Crystal, Space group, Case, Theory, Result, experimental value
NbRuCo2, Pmm2, -, DFT-PBE, calculated band gap 0.00 eV, -
VRh2Sn, I4/mmm, (001)-plane biaxial strain: +0.5%, DFT (r2SCAN), magnetic moment 0.48 μB/atom, -
CaCu5-type lanthanum pentanickel, -, under 16 GPa pressure, DFT-PBEsol, density of states within about 0.2 eV of the Fermi level 1.022 states/eV per atom; spin polarisation near the Fermi level -7.92 %; largest spin moment on one atom 0.248 μB, -
HfZrO4, P-4m2, +0.5% biaxial strain in the (001) plane, DFT-PBEsol, strain normal to the (001) plane -0.205 %, -
SrSc2ZrO6, P4/mmm, -, DFT-PBEsol, volume 12.4 Å³/atom, -
rocksalt lithium chloride, Fm-3m, -, r²SCAN+rVV10, volume 16.4 Å³/atom, volume 17.00 Å³/atom (diffraction)
ZrTi2N3, I4/mmm, "-4.5% uniaxial strain along [100], other dimensions held", DFT-PBE, density of states within about 0.2 eV of the Fermi level 0.360 states/eV per atom, -
Mo2SeTe3, Pm, -1% biaxial strain in the (001) plane, rev-vdW-DF2, volume 24.2 Å³/atom, -
Ba2PCl, R-3m, -, AM05, volume 35.2 Å³/atom, volume 35.15 Å³/atom (diffraction)
Ga2PSb, P-4m2, -, r²SCAN+rVV10, calculated band gap 0.46 eV, -
NiAs-type molybdenum mononitride, -, (0001)-plane biaxial strain: +3%, DFT (r2SCAN), density of states within about 0.2 eV of the Fermi level 0.483 states/eV per atom; mean Fermi velocity 6.666 10⁵ m/s, -
PbSnSeTe, P4/mmm, (001)-plane biaxial strain: +3.6%, DFT (r2SCAN), calculated band gap 0.00 eV, -